First-principles data

compound; symmetry; system; lab value; functional; remark; volume [Å³/atom]
HfPbO3; Amm2, no. 38; (100)-plane biaxial strain: +2.4%; unstrained HfPbO3 (Pbam): volume 14.12 Å³/atom (diffraction); DFT-PBEsol; -; 15
ordered LiGa0.5Al0.5Ge; R3m, no. 160; -; -; PET-OMat-S (machine-learned potential); -; 18
Ca2CuO2Cl2; I4/mmm; +1% biaxial strain in the (001) plane; unstrained Ca2CuO2Cl2 (I4/mmm): volume 15.99 Å³/atom (diffraction); PET-OMAD-S (machine-learned potential); -; 16
LaNiSn; Pnma; -; -; DFT-PBE; -; 23
PbSi5N8; F-43m, no. 216; -; -; DFT-PBEsol; -; 9
AlCuO2; I-42d, no. 122; (001)-plane biaxial strain: +0.8%; unstrained AlCuO2 (R-3m): volume 10.04 Å³/atom (diffraction); SevenNet-0 (machine-learned potential); -; 11
TiNbVN3; Imm2; +4.5% biaxial strain in the (100) plane; -; MACE-MPA-0 (machine-learned potential); -; 10
rock-salt ZnTe; Fm-3m; -; ZnTe (F-43m): volume 28.22 Å³/atom (diffraction); DFT-PBEsol; -; 23
SnHfCd4O8; P2/m, no. 10; -; -; DFT (r2SCAN); -; 13
ordered Ga1.5Al0.5O3; Cm, no. 8; -; -; GFN1-xTB (tight binding); -; 11
AlLa3O6; R32, no. 155; -; -; SevenNet-l3i5 (machine-learned potential); -; 16
ordered VSi0.75Ge0.25; Pmmm, no. 47; -; -; DFT-PBEsol; -; 13
Ru2LuSi2; I4/mmm, no. 139; -; volume 16.11 Å³/atom (diffraction); SevenNet-0 (machine-learned potential); -; 16
Pb2Lu2O7; C2/m, no. 12; -; -; DFT-PBE; -; 17
Heusler Co2ZnGe; -; -; -; DFT-PBEsol; -; 11
WC-type VN; P-6m2, no. 187; -; VN (Fm-3m): volume 8.77 Å³/atom (diffraction); DFT-PBE; -; 9
ordered InP0.75Sb0.25; Amm2, no. 38; under uniaxial strain of +1.2% in the [010] direction; -; DFT (LDA); -; 27
Ni2Fe3; P4/mmm, no. 123; -; -; EAM (force field); doubtful: it relaxed to a cell whose proportions differ from the given one's by over 8%; 11
LuSi2NbO8; I-4m2, no. 119; -; -; SevenNet-l3i5+D3(BJ) (machine-learned potential); -; 11
Sr2NbWO6; P4/m; at 8 GPa; -; DFT (r2SCAN); -; 12
Tl2CO3; P63/mcm; -; -; MACE-MPA-0 (machine-learned potential); -; 18
ordered KBr0.5I0.5; P4/mmm, no. 123; -; -; DFT-PBE; -; 37
Fe6CoPdNi2; P4mm; -1.5% uniaxial strain along [100]; -; PET-OMat-S (machine-learned potential); -; 12
ordered In0.5Al0.5P; P-4m2, no. 115; -; -; PBEsol+D3(BJ); -; 23
K2TaNbO6; P4/mmm; at 4 GPa; -; PET-MAD-S 1.6+D3(BJ) (machine-learned potential); -; 12
Zr2Ga3Al3; I-4m2; -1.6% biaxial strain in the (001) plane; -; PET-OMAD-S (machine-learned potential); -; 16
B1 AgCl; -; -; volume 21.33 Å³/atom (diffraction); MS2; -; 21
rock-salt SnSe; Fm-3m, no. 225; -; volume 27.27 Å³/atom (diffraction); DFT-PBEsol; -; 26
SnLuPBr; R3m, no. 160; under uniaxial strain of +1.5% in the [0001] direction; -; rVV10; -; 28
SnPbAs2; R3m, no. 160; at 4 GPa; -; PBE+D3(BJ); -; 30
Au3KS2; C2/m, no. 12; -; -; PET-MAD-S 1.6 (machine-learned potential); -; 27
VTaS5; I4mm, no. 107; -; -; DFT-PBEsol; -; 31